Compound, Space group, System, Method, Result, expt.
CuCa2O3, Immm, "fluorine incorporated on the oxygen sublattice (FO) (next to 2 Cu), substituted fraction x = 1/15", DFT-r2SCAN, "cell parameter a 3.242 angstrom; cell parameter along the b axis 3.830 angstrom; lattice constant c 12.11 angstrom; doped-site bond distance d_avg, averaged over the 2 nearest neighbours 2.017 angstrom; volume change per atom 1.126 %", -
In5N2As3, Imm2, "tin incorporated on the arsenic sublattice (SnAs) (site 1 of 2), substituted fraction x = 1/9", DFT-r2SCAN, "cell parameter a 3.916 angstrom; cell parameter along the b axis 20.61 angstrom; lattice constant c 5.618 angstrom; doped-site bond distance d_avg, averaged over the 4 nearest neighbours 2.747 angstrom; volume change per atom 1.206 %", -
Zn3CdS4, P-4m2, "antimony incorporated on the zinc sublattice (SbZn) (site 1 of 2), substituted fraction x = 1/12", DFT-r2SCAN, "cell parameter a 3.906 angstrom; lattice constant c 11.34 angstrom; doped-site bond distance d_avg, averaged over the 4 nearest neighbours 2.730 angstrom; volume change per atom 3.421 %", -
MnIr2Ga, Fm-3m, -, DFT-r2SCAN, cell parameter a 6.045 angstrom, a = 6.052 Å
tetragonal TiBaO3, P4mm, "sulfur incorporated on the oxygen sublattice (SO) (next to 1 Ti), 8.33% S-doped", DFT-HSE06, cell parameter a 3.971 angstrom; lattice constant c 4.363 angstrom; average nearest-neighbor distance at the doped site 2.330 angstrom; volume change per atom 6.985 %, -
Mo3C2Si, P63/mmc, -, DFT-r2SCAN, cell parameter a 3.089 angstrom; lattice constant c 17.36 angstrom, -
AuYSi, P31m, -, DFT-r2SCAN, cell parameter a 7.000 angstrom; lattice constant c 4.158 angstrom, -
TiGeO4, I-4m2, -, DFT-HSE06, cell parameter a 3.691 angstrom; lattice constant c 9.598 angstrom; mass density 4.685 g/cc; average nearest-neighbour interatomic distance 1.891 angstrom; minimum distance between any two atoms 1.883 angstrom, -
Bi2CuKS4, P2_1, -, DFT-r2SCAN, cell parameter a 4.022 angstrom; cell parameter along the b axis 14.32 angstrom; lattice constant c 7.199 angstrom, -
Cu2AuPd5, I4/mmm, -, DFT-r2SCAN, cell parameter a 5.443 angstrom; lattice constant c 7.814 angstrom, -
cubic Laves phase Rh2Ca, -, -, DFT-r2SCAN, cell parameter a 7.514 angstrom, a = 7.533 Å (powder)
PtSnO4, P2/m, "vanadium incorporated on the tin sublattice, substituted fraction x = 1/4", DFT-r2SCAN, "cell parameter a 4.594 angstrom; cell parameter along the b axis 3.164 angstrom; lattice constant c 4.627 angstrom; doped-site bond distance d_avg, averaged over the 6 nearest neighbours 1.956 angstrom; volume change per atom -2.437 %", -